Computed values

We ran LDA on RhRuP [F$\bar{4}$3m] and found that its atomic volume is 13.6 Å^3/atom.
We ran GGA-PBEsol on TiWSi$_{3}$C$_{5}$ [P3m1] (uniaxially strained by -2.4% along [11$\bar{2}$0]) and found that its atomic volume is 11.2 Å^3/atom.
When anti-ThCr2Si2-type BiGd$_{2}$O$_{2}$ (-1% (001) biaxial strain) is calculated with CHGNet 0.3.0 (machine-learned potential), the atomic volume is 20.7 Å^3/atom.
In the lab, Ni3Nb (Pmmn) shows a volume of 12.44 Å³/atom (diffraction). We ran r²SCAN on Ni$_{3}$Nb [Fmmm] and found that its atomic volume is 12.1 Å^3/atom.
We ran HSE06 on ZrPt6Si4 [P-6m2] and found that its atomic volume is 15.1 Å^3/atom.
We ran PET-OMAD-S (machine-learned potential) on Bi$_{2}$LaO$_{4}$Br [P4/mmm] (uniaxially strained by +0.8% along [100]) and found that its atomic volume is 18.3 Å^3/atom.
We ran r2SCAN+SOC on IrB [P6$_{3}$/mmc] and found that its atomic volume is 10.4 Å^3/atom.
We ran MACE-MPA-0 (machine-learned potential) on ordered Mg$_{0.25}$Zn$_{0.75}$O [P$\bar{4}$3m] and found that its atomic volume is 12.3 Å^3/atom.
When Cd$_{5}$MgSe$_{6}$ [P3m1] is calculated with r²SCAN, the atomic volume is 28.4 Å^3/atom.
We ran r²SCAN on La$_{3}$Ag$_{2}$Mg$_{4}$Ca$_{3}$ [Imm2] and found that its atomic volume is 29.5 Å^3/atom.
When Co$_{7}$Ti [Fm$\bar{3}$m] is calculated with r²SCAN (remark: doubtful), the atomic volume is 11.3 Å^3/atom.
We ran r2SCAN+rVV10 on ordered BaMg$_{0.5}$Cd$_{0.5}$Zn$_{2}$Au$_{2}$ [C2/m] and found that its atomic volume is 22.2 Å^3/atom.